Rb2AgAs3Se6 (P21/c): calculated and measured properties

Volume
- calculated, r²SCAN+rVV10: 29.13 Å³/atom
- measured: 29.29 Å³/atom (diffraction)